Computed values

## TaRhRu$_2$ (P4/mmm)
GGA-PBEsol results
elastic stiffness c13: 238.3 GPa
elastic stiffness c33: 423.7 GPa
elastic stiffness c44: 212.1 GPa
direction-averaged Drude plasma frequency: 7.080 eV
unscreened plasma energy in the basal plane: 7.080 eV
ħω_p,c: 7.081 eV

## ZrWN (P3m1)
r²SCAN results
elastic stiffness c13: 182.6 GPa
elastic stiffness c33: 437.1 GPa
elastic stiffness c44: 109.9 GPa
direction-averaged Drude plasma frequency: 5.062 eV
unscreened plasma energy in the basal plane: 4.839 eV
ħω_p,c: 5.481 eV

## NbIrCo$_2$ (P4/mmm)
GGA-PBEsol results
elastic stiffness c13: 198.3 GPa
elastic stiffness c33: 432.0 GPa
elastic stiffness c44: 200.8 GPa
VRH Poisson's ratio: 0.266
longitudinal acoustic velocity (polycrystalline average): 6.163 km s⁻¹
isotropic aggregate V$_S$: 3.482 km s⁻¹

## TiMo$_2$Al (P4/mmm)
r²SCAN results
elastic stiffness c13: 96.13 GPa
elastic stiffness c33: 341.8 GPa
elastic stiffness c44: 61.63 GPa
direction-averaged Drude plasma frequency: 4.545 eV
unscreened plasma energy in the basal plane: 3.213 eV
ħω_p,c: 6.427 eV

## BeZnS2 (P-4m2), -1.2% uniaxial strain along [001]
GGA-PBEsol results
elastic stiffness c13: 70.60 GPa
elastic stiffness c33: 131.7 GPa
elastic stiffness c44: 61.49 GPa
energy relative to the unstrained structure: 0.727 meV per atom
tension-positive uniaxial stress: -1.014 GPa
VRH Poisson's ratio: 0.279

## PtAgCu$_2$ (I$\bar{4}$m2)
GGA-PBEsol results
elastic stiffness c13: 160.1 GPa
elastic stiffness c33: 225.1 GPa
elastic stiffness c44: 62.66 GPa
direction-averaged Drude plasma frequency: 6.575 eV
unscreened plasma energy in the basal plane: 6.546 eV
ħω_p,c: 6.632 eV

## RuCuTi$_2$ (P4/mmm)
GGA-PBEsol results
elastic stiffness c13: 144.4 GPa
elastic stiffness c33: 215.1 GPa
elastic stiffness c44: 70.58 GPa
VRH Poisson's ratio: 0.338
longitudinal acoustic velocity (polycrystalline average): 5.915 km s⁻¹
isotropic aggregate V$_S$: 2.928 km s⁻¹

## GaAuPdSn (P3m1)
GGA-PBEsol results
elastic stiffness c13: 109.3 GPa
elastic stiffness c33: 134.5 GPa
elastic stiffness c44: 52.87 GPa
direction-averaged Drude plasma frequency: 7.188 eV
unscreened plasma energy in the basal plane: 7.580 eV
ħω_p,c: 6.332 eV

## α-Zr (P6$_3$/mmc), at 3 GPa
GGA-PBEsol results
elastic stiffness c13: 82.27 GPa
elastic stiffness c33: 186.3 GPa
elastic stiffness c44: 20.72 GPa
VRH Poisson's ratio: 0.373
longitudinal acoustic velocity (polycrystalline average): 4.620 km s⁻¹
isotropic aggregate V$_S$: 2.079 km s⁻¹
measured: Zr (P63/mmc) at ambient pressure: C44 32 GPa (single crystal, ultrasonic), Poisson's ratio 0.35 (298 K, grade 702, commercial purity), transverse speed of sound 2.3 km/s; Zr (hcp, P63/mmc) at ambient pressure: C33 164.8 GPa (single crystal, 298 K); Zr (hexagonal, P63/mmc) at ambient pressure: C13 67 GPa (single crystal, 298 K), longitudinal speed of sound 4650 m/s (298 K)

## YPS$_4$ (I$\bar{4}$)
GGA-PBEsol results
elastic stiffness c13: 20.14 GPa
elastic stiffness c33: 36.29 GPa
elastic stiffness c44: 17.92 GPa
VRH Poisson's ratio: 0.264
longitudinal acoustic velocity (polycrystalline average): 4.127 km s⁻¹
isotropic aggregate V$_S$: 2.338 km s⁻¹

## HfWN (P3m1)
r²SCAN results
elastic stiffness c13: 191.0 GPa
elastic stiffness c33: 468.6 GPa
elastic stiffness c44: 127.8 GPa
direction-averaged Drude plasma frequency: 5.143 eV
unscreened plasma energy in the basal plane: 4.930 eV
ħω_p,c: 5.544 eV

## wurtzite AlSb
GGA-PBEsol results
elastic stiffness c13: 27.30 GPa
elastic stiffness c33: 110.0 GPa
elastic stiffness c44: 22.56 GPa
VRH Poisson's ratio: 0.278
hardness (Vickers, empirical estimate): 4.231 GPa
longitudinal acoustic velocity (polycrystalline average): 4.653 km s⁻¹
measured: AlSb (F-43m): Poisson's ratio 0.268 (isotropic average of measured elastic constants), Knoop hardness 4 GPa, longitudinal speed of sound 4.85 km/s (298 K)

## TiAgAl2 (P4/mmm)
r²SCAN results
elastic stiffness c13: 89.97 GPa
elastic stiffness c33: 167.2 GPa
elastic stiffness c44: 82.76 GPa
direction-averaged Drude plasma frequency: 4.510 eV
unscreened plasma energy in the basal plane: 4.128 eV
ħω_p,c: 5.191 eV

## Al2AsSb (P-4m2)
r²SCAN results
elastic stiffness c13: 46.93 GPa
elastic stiffness c33: 99.39 GPa
elastic stiffness c44: 47.93 GPa
VRH Poisson's ratio: 0.255
hardness (Vickers, empirical estimate): 5.710 GPa
longitudinal acoustic velocity (polycrystalline average): 5.366 km s⁻¹

## ScGaAlN3 (P3m1)
DFT-LDA results
elastic stiffness c13: 112.7 GPa
elastic stiffness c33: 537.9 GPa
elastic stiffness c44: 143.8 GPa
VRH Poisson's ratio: 0.233
longitudinal acoustic velocity (polycrystalline average): 9.414 km s⁻¹
isotropic aggregate V$_S$: 5.558 km s⁻¹

## Hf$_2$CP (P$\bar{3}$m1)
r²SCAN results
elastic stiffness c13: 103.3 GPa
elastic stiffness c33: 343.4 GPa
elastic stiffness c44: 64.70 GPa
direction-averaged Drude plasma frequency: 3.618 eV
unscreened plasma energy in the basal plane: 3.736 eV
ħω_p,c: 3.370 eV

## NbTiCN (P3m1)
r²SCAN results
elastic stiffness c13: 166.8 GPa
elastic stiffness c33: 612.5 GPa
elastic stiffness c44: 133.4 GPa
direction-averaged Drude plasma frequency: 4.021 eV
unscreened plasma energy in the basal plane: 4.050 eV
ħω_p,c: 3.962 eV

## LaCu2 (P6/mmm), on the lattice of LaGa2
DFT-LDA results
elastic stiffness c13: 24.58 GPa
elastic stiffness c33: 51.67 GPa
elastic stiffness c44: 5.62 GPa
VRH Poisson's ratio: 0.428
longitudinal acoustic velocity (polycrystalline average): 2.801 km s⁻¹
isotropic aggregate V$_S$: 0.995 km s⁻¹

## AlZrC$_2$ (R$\bar{3}$m)
GGA-PBEsol results
elastic stiffness c13: 128.6 GPa
elastic stiffness c33: 312.5 GPa
elastic stiffness c44: 52.06 GPa
direction-averaged Drude plasma frequency: 5.621 eV
unscreened plasma energy in the basal plane: 5.831 eV
ħω_p,c: 5.174 eV

## AlB2-type YB$_2$ (P6/mmm)
GGA-PBEsol results
elastic stiffness c13: 88.38 GPa
elastic stiffness c33: 346.9 GPa
elastic stiffness c44: 171.8 GPa
VRH Poisson's ratio: 0.147
longitudinal acoustic velocity (polycrystalline average): 8.630 km s⁻¹
isotropic aggregate V$_S$: 5.550 km s⁻¹

## AlBPSb (P3m1)
GGA-PBEsol results
elastic stiffness c13: 33.20 GPa
elastic stiffness c33: 224.8 GPa
elastic stiffness c44: 41.58 GPa
VRH Poisson's ratio: 0.234
hardness (Vickers, empirical estimate): 8.854 GPa
longitudinal acoustic velocity (polycrystalline average): 6.417 km s⁻¹

## B2PSb (R3m), -1.5% uniaxial strain along [0001]
GGA-PBEsol results
elastic stiffness c13: 49.88 GPa
elastic stiffness c33: 336.3 GPa
elastic stiffness c44: 101.5 GPa
energy relative to the unstrained structure: 3.270 meV per atom
tension-positive uniaxial stress: -4.764 GPa
VRH Poisson's ratio: 0.178

## NbTaN$_2$ (P$\bar{3}$m1)
GGA-PBEsol results
elastic stiffness c13: 165.4 GPa
elastic stiffness c33: 824.6 GPa
elastic stiffness c44: 285.6 GPa
direction-averaged Drude plasma frequency: 4.596 eV
unscreened plasma energy in the basal plane: 4.805 eV
ħω_p,c: 4.146 eV

## HfWC (P3m1)
r²SCAN results
elastic stiffness c13: 136.9 GPa
elastic stiffness c33: 494.4 GPa
elastic stiffness c44: 124.7 GPa
direction-averaged Drude plasma frequency: 1.508 eV
unscreened plasma energy in the basal plane: 1.498 eV
ħω_p,c: 1.526 eV

## famatinite-type InGa3P4 (I-42m)
GGA-PBEsol results
elastic stiffness c13: 58.14 GPa
elastic stiffness c33: 121.3 GPa
elastic stiffness c44: 59.72 GPa
VRH Poisson's ratio: 0.255
hardness (Vickers, empirical estimate): 7.019 GPa
longitudinal acoustic velocity (polycrystalline average): 5.692 km s⁻¹

## hcp Os
GGA-PBEsol results
elastic stiffness c13: 251.1 GPa
elastic stiffness c33: 889.9 GPa
elastic stiffness c44: 273.4 GPa
VRH Poisson's ratio: 0.241
longitudinal acoustic velocity (polycrystalline average): 5.992 km s⁻¹
isotropic aggregate V$_S$: 3.501 km s⁻¹
measured: C13 217.8 GPa (single crystal, 300 K), C33 819.9 GPa (single crystal, 300 K), C44 259.2 GPa (single crystal, 300 K), Poisson's ratio 0.25 (hexagonal, 293 K), longitudinal speed of sound 5750 m/s (polycrystal, 293 K), transverse speed of sound 3340 m/s (hcp)

## β1-NiZn
GGA-PBEsol results
elastic stiffness c13: 157.0 GPa
elastic stiffness c33: 200.8 GPa
elastic stiffness c44: 122.5 GPa
VRH Poisson's ratio: 0.319
longitudinal acoustic velocity (polycrystalline average): 5.462 km s⁻¹
isotropic aggregate V$_S$: 2.818 km s⁻¹

## AgCuSn$_2$ (P$\bar{3}$m1)
GGA-PBEsol results
elastic stiffness c13: 57.14 GPa
elastic stiffness c33: 139.2 GPa
elastic stiffness c44: 41.22 GPa
VRH Poisson's ratio: 0.338
longitudinal acoustic velocity (polycrystalline average): 3.844 km s⁻¹
isotropic aggregate V$_S$: 1.903 km s⁻¹

## α-NiS (P63/mmc)
GGA-PBEsol results
elastic stiffness c13: 116.5 GPa
elastic stiffness c33: 243.7 GPa
elastic stiffness c44: 10.85 GPa
VRH Poisson's ratio: 0.432
longitudinal acoustic velocity (polycrystalline average): 5.667 km s⁻¹
isotropic aggregate V$_S$: 1.958 km s⁻¹

## PtAu (P4/mmm)
GGA-PBEsol results
elastic stiffness c13: 202.1 GPa
elastic stiffness c33: 257.6 GPa
elastic stiffness c44: 47.53 GPa
direction-averaged Drude plasma frequency: 7.001 eV
unscreened plasma energy in the basal plane: 7.205 eV
ħω_p,c: 6.573 eV

## hexagonal NbB$_2$
r²SCAN results
elastic stiffness c13: 194.0 GPa
elastic stiffness c33: 439.1 GPa
elastic stiffness c44: 229.0 GPa
direction-averaged Drude plasma frequency: 8.638 eV
unscreened plasma energy in the basal plane: 8.510 eV
ħω_p,c: 8.888 eV

## NbMo$_2$ (I4/mmm)
GGA-PBEsol results
elastic stiffness c13: 154.0 GPa
elastic stiffness c33: 422.8 GPa
elastic stiffness c44: 86.36 GPa
direction-averaged Drude plasma frequency: 7.455 eV
unscreened plasma energy in the basal plane: 7.699 eV
ħω_p,c: 6.940 eV